Calculated properties

Within r2SCAN+D3(BJ)-ATM, an isolated sheet of orthorhombic MoSSe [Pmmn, No. 59] (4 ML) is found to have a calculated energy gap of 1.05 eV. As measured, MoSSe (P3m1) has a band gap of 1.96 eV (film, 1 layer, 13 K, scanning tunnelling spectroscopy).

Within HSE06, the (100) face of tetragonal CuPd7P2 [I4/mmm, No. 139] (7.8-Å-thick slab) is found to have a calculated energy gap of 0.00 eV.